Computed values

cubic SrHfO3 in No. 221 / PBEsol / formation energy from the elements -3.47 eV per atom; vs experiment: SrHfO3 (Pnma): formation enthalpy -1784 kJ/mol (298 K, Kubaschewski's thermochemical tables)
TaNbSb4 in P2/c, 2 + 2 superlattice / PBEsol / density of electronic states g(E) within roughly 0.4 eV on either side of the Fermi level 0.224 states/eV per atom
SrSO3 in P21/m / revPBE+D3(BJ) / conduction-band effective mass 1.03 m_e
Cs2SnBr3Cl3 in No. 166, (2,2) superlattice / PBEsol (remark: doubtful) / hole effective mass mh* harmonically averaged over directions 1.365 m_e
Fe4Co in No. 87 / PBEsol / cell length a 6.270 angstrom / lattice constant c 2.797 angstrom / crystal density 8.527 g/cc / mean distance to the closest neighbouring atom 2.421 angstrom / Fe–neighbour distance averaged over the 8 closest atoms 2.428 angstrom
AlGaP2 in No. 115, (2,2) superlattice / MACE-MPA-0+D3(BJ) (machine-learned potential) / GH 41.88 GPa / VRH Young's modulus 109.2 GPa / ν_VRH 0.304 / estimated Vickers hardness (empirical correlation) 6.325 GPa / vL (polycrystal) 6.752 km s⁻¹ / polycrystalline shear wave velocity 3.585 km s⁻¹
matlockite-type BaFI in P4/nmm / PBE / direction-averaged optical dielectric constant 3.608 / directionally averaged long-wavelength refractive index 1.899 / birefringence n∥ − n⊥ relative to the optic axis -0.059
In2SeS, two-dimensional (2D) nanosheet, parallel-stacked bilayer, Se on top of S / HSE06@PBE (remark: doubtful) / CBM depth below vacuum 4.61 eV
Ga2SeS, two-dimensional (2D) nanosheet, parallel-stacked bilayer, S on top of Ga / PBE+D3(BJ) (remark: doubtful) / CBM depth below vacuum 3.74 eV
Al3Ga3P2As2Sb2 in No. 7, (2,2) superlattice / r²SCAN+D3(BJ) (remark: doubtful: it includes the strain energy of another functional's geometry) / formation energy from the elements -0.38 eV per atom
CdMg3S4 in Cm / PET-MAD-S 1.6+D3(BJ) (machine-learned potential) / average volume per atom 23.0 Å³/atom
ZrTiN2 in No. 12 / PBE / density of electronic states g(E) within roughly 0.4 eV on either side of the Fermi level 0.407 states/eV per atom